When MgZnO2 in Cm is calculated with HSE06@PBE, the calculated smallest direct gap is 3.842 eV. Experimentally, MgZnO2 (alloy, P63mc) has a band gap of 4.5 eV (film).
When a free-standing 2D crystal of Nb₂CS₂ is calculated with DFT-r2SCAN, the work function is 5.81 eV.
When ordered Hf₀.₂₅Zr₀.₅Ti₀.₂₅Si in Pm, monoclinic is calculated with MACE-MPA-0 (machine-learned potential), the bulk modulus is 155 GPa.
When a free-standing 2D crystal of Sn₂GeS₂Se₄ in Cm, monoclinic (number of layers: 2) is calculated with PBE+D3(BJ) (remark: doubtful: the gap is so narrow that the bands may be inverted), the hole mass (harmonic mean over directions) is 0.348 m_e.
We ran DFT (LDA) on a (001)-oriented slab of tin dioxide (SnO₂) (thickness ≈ 8 Å, Hf substituted for the outermost Sn) and found that its calculated smallest direct gap is 1.632 eV.
We ran DFT-PBEsol on rock-salt zinc oxide (001) (12.8 Å slab) and found that its electron affinity is 4.36 eV. Experimentally, ZnO (P63mc) has an electron affinity of 4.2 eV (approximate value).
When CeCuSb₂ (100) in P4/nmm, tetragonal (8.7 Å slab) is calculated with DFT-PBEsol, the net magnetic moment is 0.14 μB/atom.
When ordered Ga₀.₅Al₀.₅Sb (11-20) in R3m, rhombohedral (4.3 Å slab) is calculated with DFT (LDA), the ionization energy is 5.16 eV.